Calculated properties

## CaMgSn2O6 [#146]
r2SCAN+rVV10 results
E_f: -2.43 eV per atom

## TlCuBeSe2 [#119]
r2SCAN+rVV10 results
magnetization M: 0.00 μB/atom

## In2O(PO4) [#2]
r2SCAN+rVV10 results
volume: 12.3 Å³ per atom
measured: volume 12.28 Å³/atom (diffraction)

## LaNiSnH(101) surface [#62], without spin polarization
r2SCAN+rVV10 results
WF: 4.02 eV

## Pd2Ag4Au3(20-1) surface [#8]
RPBE results
ΔE_O (RPBE): 1.99 eV
RPBE Ead(OOH): 4.03 eV
RPBE adsorption energy of O relative to that of OOH: -2.04 eV

## chalcopyrite CdSiAs2 [I-42d]
r2SCAN+rVV10 results
magnetization M: 0.00 μB/atom

## O-bridged dimer of H-terminated Si (left) and OH-terminated Si(O)(O) (right)
PBE results
strain plus steric repulsion energy: 0.13 eV per dimer
ionization energy (IE): 4.81 eV

## Cs2Pd2Pt(0001) surface [#156]
r2SCAN results
γ_surf: 0.06 J m-2

## CsSrY2Te4 [R-3m]
PBE results
volume: 36.3 Å³ per atom

## GeTe [#31]
r2SCAN+D4 results
E_f: -0.04 eV per atom
measured: GeTe (R3m): formation enthalpy -7.8 kcal/mol (298 K)

## Th2GeSi3 [#44]
r2SCAN+rVV10 results
E_f: -0.60 eV per atom

## Pd2In3Sn [#224]
r2SCAN results
magnetization M: 0.00 μB/atom

## WMnB(102) surface [#62]
r2SCAN results
γ_surf: 3.25 J m-2

## BaBe2Se3(010) surface [#63]
r2SCAN+rVV10 results
valence band maximum below the vacuum level: 4.91 eV

## SiO2: α-quartz with 1 F, 2 Ge and 2 O added, and 2 Si removed, in charge state −1, structure 6d850d
PBEsol results
E − E_initial: -1.14 eV

## Rh3Sb2Te6 [R-3]
r2SCAN results
volume: 25.0 Å³ per atom

## Si: the Si(001) surface with 1 B, 1 P, 1 Si and 1 H added, structure fe3f67
PBEsol results
E − E_initial: -0.56 eV

## Cr³⁺:Cs2LiScBr6 (p = 2.5 GPa)
embedded-cluster CASCI(3,5) on r2SCAN orbitals results
²E level: 1.654 eV
energy difference between the ⁴T_2 absorption and emission maxima: 0.271 eV
emission energy: 1.016 eV

## YScAl2O6 [#26]
r2SCAN results
volume: 9.8 Å³ per atom

## CaPb(BO3)2 [#148]
HSE06+D3 results
magnetization M: 0.00 μB/atom

## TlTe [#225]
PBE results
volume: 33.5 Å³ per atom
measured: TlTe (I4/mcm): volume 32.37 Å³/atom (diffraction)

## layered perovskite KLaTiO4
r2SCAN results
E_f: -3.27 eV per atom

## Ge: germanium with 1 O, 2 P and 1 H added, and 2 Ge removed, in charge state +1, structure 7ab383
PBEsol results
E − E_initial: -0.32 eV

## NaLuO2 [#15]
r2SCAN results
ionisation energy of a hydrogen-like donor: 37.26 meV
effective Bohr radius of a hydrogenic donor: 13.3 angstrom
static dielectric constant for point-charge screening: 14.3

## cerium-doped {Ca9Lu2Y1}[Mg3Sc3Al2](Si12)O48 garnet
ΔSCF with PBEsol results
emission energy: 2.323 eV

## MoGeB [#63]
r2SCAN+rVV10 results
mass per unit volume: 8.43 g/cc
cohesive energy: 5.53 eV per atom
density of states at the Fermi level: 0.493 per eV per atom

## NeWS2 [#187]
r2SCAN+D4 results
volume: 19.3 Å³ per atom

## ThCu2P2 [P-3m1]
r2SCAN+rVV10 results
calculated lowest direct bandgap: 0.66 eV

## Tl(AsF6)F2(001) surface [#1]
r2SCAN+rVV10 results
semilocal IP: 11.16 eV
χ (semilocal DFT): 8.50 eV

## LaB2C2 [P4/mbm]
r2SCAN+rVV10 results
volume: 11.6 Å³ per atom
measured: volume 11.55 Å³/atom (diffraction)

## SrPdP(100) surface [#14]
r2SCAN results
valence band maximum below the vacuum level: 1.37 eV

## BAs grown at 875 °C (anion share 0) with Be at a doping level of 10^19.34 cm⁻³
HSE (25% exact exchange, 33% in cubic BN) defect energies in mass action results
common logarithm of the number of holes per cubic centimeter: 19.34
log₁₀ of the solubility C_sol in cm⁻³: 19.01
thermodynamic supersaturation: 0.153 eV